Simulation summary

PBEsol predicts that Mg2Mn5STe6 (R3m) (remark: not the ground state) has a volume of 29.7 Å³ per atom. LAK predicts that body-centered cubic Mo (uniaxially strained by +3% along [001]) has a volume of 16.6 Å³ per atom. As measured, unstrained Mo (Im-3m) has a volume of 15.58 Å³/atom (diffraction).